First-principles data

Calculations on the (001) surface plane of C54 titanium disilicide (film 6.4 angstroms in thickness) with GGA-PBE yield a WF of 3.8 eV. Experimentally, TiSi2 (Fddd) has a work function of 4.53 eV (photoemission in ultrahigh vacuum).
With GGA-PBEsol, we obtain for the (110) surface plane of cubic titanium carbide (film 10.7 angstroms in thickness) a WF of 4.1 eV. In the lab, it shows a work function of 3.7 eV ((110) face).
Calculations on the (100) surface plane of marcasite ruthenium diphosphide (film 12.8 angstroms in thickness) with r²SCAN yield a WF of 5.0 eV.
Calculations on the (010) surface plane of β-tungsten diphosphide (film 16.7 angstroms in thickness) with GGA-PBEsol yield a WF of 5.0 eV.
With GGA-PBEsol, we obtain for the (010) surface plane of MnFe3 (space group Cmmm) (film 7.9 angstroms in thickness) (remark: doubtful) a WF of 4.9 eV.
With DFT-LDA, we obtain for a 2D sheet of Fe2AsI (space group P4mm) (thickness of 4 layers) (remark: doubtful) a WF of 5.3 eV.
Calculations on the (11-20) surface plane of NiCuAl (space group P3m1) (film 8.0 angstroms in thickness) with r²SCAN yield a WF of 4.4 eV.
Calculations on the (11-20) surface plane of Pb4SnSe5 (space group R-3m) (film 6.4 angstroms in thickness) with r²SCAN yield a WF of 4.1 eV.
With GGA-PBEsol, we obtain for the (110) surface of ZrTi3N4 (space group P4/mmm) (4.3 Å film) a WF of 2.6 eV.
With GGA-PBE, we obtain for the (10-10) surface plane of YAgPb (space group P-62m) (film 19.6 angstroms in thickness) a WF of 3.1 eV.
With GGA-PBEsol, we obtain for a (100) thin film of TiGa3 (approx. thickness 8 Å, Ge instead of the outermost Ga) a WF of 4.3 eV.
With GGA-PBE, we obtain for the (101) surface plane of cobalt distannide (CoSn2) (space group I4/mcm) (film 8.2 angstroms in thickness) a WF of 4.3 eV.